r2SCAN+U predicts that trigonal Ba2CrRuO6 [P-3m1, #164] has a net magnetization of 0.00 Bohr magnetons per atom.
a learned potential, harmonic, on a structure that the potential relaxed and DFT didn't gives monoclinic TiCl2F2 [C2/m, #12] a frequency of the softest zone-centre optic mode with a machine-learning interatomic potential (negative when imaginary) of 53 cm^-1, a ML-potential frequency of the top Gamma-point phonon excluding the LO shift of 546 cm^-1, a phonon ω_min over cell-doubling q (ML potential, < 0 if imaginary) of 22 cm^-1, a largest imaginary phonon frequency from a machine-learning potential (given as negative, 0 if none) of 0 cm^-1, a phonon ω_max (MLIP) of 629 cm^-1 and an average vibrational frequency calculated with a machine-learned force field of 262 cm^-1.
r2SCAN+rVV10 predicts that monoclinic LaMoBO6 [P2_1, #4] has a V/N of 15.9 Å3/atom. Measurements on LaMoBO6 (P21/c) find a volume of 12.84 Å³/atom (173 K, diffraction).
r2SCAN gives rhombohedral Sc5Hf2C2N5 [R-3m, #166] (non-spin-polarized) a V/N of 11.8 Å3/atom.